DFT results

* orthorhombic PbRuO4 (No. 65): MACE-MPA-0 (machine-learned potential) isotropic shear modulus μ (Hill approximation) 46.52 GPa, Young's modulus (Voigt–Reuss–Hill average) 121.7 GPa
* cubic HfNF (No. 216): PET-MAD-S 1.6+D3(BJ) (machine-learned potential) isotropic shear modulus μ (Hill approximation) 82.08 GPa, Young's modulus (Voigt–Reuss–Hill average) 220.5 GPa, C11 483.1 GPa, C12 110.2 GPa, C44 43.91 GPa
* orthorhombic FeCo2Ni4Au (No. 25): MACE-MPA-0 (machine-learned potential) isotropic shear modulus μ (Hill approximation) 85.74 GPa, Young's modulus (Voigt–Reuss–Hill average) 223.2 GPa, polycrystalline Poisson's ratio ν (Hill average) 0.302, polycrystalline longitudinal elastic wave velocity v_l 5.376 km/s, shear sound speed (polycrystalline) 2.865 km/s, elastic Debye temperature θ_D 415.9 K
* wurtzite MgO: SevenNet-0 (machine-learned potential) isotropic shear modulus μ (Hill approximation) 43.49 GPa, Young's modulus (Voigt–Reuss–Hill average) 115.1 GPa, C11 179.0 GPa, C12 90.52 GPa, C13 81.96 GPa, C33 129.2 GPa [observed: MgO (Fm-3m): shear modulus 129 GPa (treated as isotropic solid), Young's modulus 294.7 GPa (ceramic, 298 K, sample density 3.506 g/cm3)]
* Ti2NbN3 (I4/mmm): PET-OMAD-S (machine-learned potential) isotropic shear modulus μ (Hill approximation) 145.3 GPa, Young's modulus (Voigt–Reuss–Hill average) 367.2 GPa, C11 443.1 GPa, C12 231.5 GPa, C13 99.13 GPa, C33 580.5 GPa
* FePtPd6 (P4/mmm): SevenNet-l3i5 (machine-learned potential) isotropic shear modulus μ (Hill approximation) 57.12 GPa, Young's modulus (Voigt–Reuss–Hill average) 151.0 GPa, C11 186.6 GPa, C12 130.1 GPa, C13 116.4 GPa, C33 173.2 GPa
* hexagonal Pd2BiSn (No. 187): PET-OMAD-S (machine-learned potential) isotropic shear modulus μ (Hill approximation) 25.10 GPa, Young's modulus (Voigt–Reuss–Hill average) 69.70 GPa, C11 121.0 GPa, C12 95.58 GPa, C13 89.30 GPa, C33 148.3 GPa
* trigonal MgCdNF (No. 156): PBE isotropic shear modulus μ (Hill approximation) 20.86 GPa, Young's modulus (Voigt–Reuss–Hill average) 56.79 GPa, C11 99.47 GPa, C12 64.21 GPa, C13 47.29 GPa, C33 99.04 GPa
* monoclinic YScIn2N4 (No. 8): SevenNet-0 (machine-learned potential) isotropic shear modulus μ (Hill approximation) 75.66 GPa, Young's modulus (Voigt–Reuss–Hill average) 195.5 GPa, polycrystalline Poisson's ratio ν (Hill average) 0.292, polycrystalline longitudinal elastic wave velocity v_l 6.229 km/s, shear sound speed (polycrystalline) 3.377 km/s, elastic Debye temperature θ_D 475.6 K
* diamond cubic Si (No. 227): PBEsol isotropic shear modulus μ (Hill approximation) 61.62 GPa, Young's modulus (Voigt–Reuss–Hill average) 151.6 GPa, C11 156.4 GPa, C12 62.39 GPa, C44 73.83 GPa [observed: shear modulus 66.2 GPa, Young's modulus 160 GPa (diamond), C11 165.78 GPa (single crystal, 298 K), C12 64.98 GPa, C44 79.51 GPa (diamond, single crystal)]
* cubic Mg2Ge, lattice parameters set to Mg2Si values: PBEsol isotropic shear modulus μ (Hill approximation) 44.77 GPa, Young's modulus (Voigt–Reuss–Hill average) 106.5 GPa, C11 118.2 GPa, C12 26.75 GPa, C44 44.16 GPa, polycrystalline Poisson's ratio ν (Hill average) 0.190 [observed: unstrained Mg2Ge (Fm-3m): shear modulus 46.9 GPa (single crystal, isotropic average of measured single-crystal elastic constants), C11 118 GPa (single crystal, 298 K, adiabatic), C12 23 GPa, C44 46.5 GPa]
* zincblende Si0.5Ge0.5: GFN1-xTB (tight binding) isotropic shear modulus μ (Hill approximation) 39.16 GPa, Young's modulus (Voigt–Reuss–Hill average) 100.3 GPa, energy relative to the P-3m1 phase -7.46 meV per atom, polycrystalline Poisson's ratio ν (Hill average) 0.281, calculated Vickers hardness (empirical relation) 5.914 GPa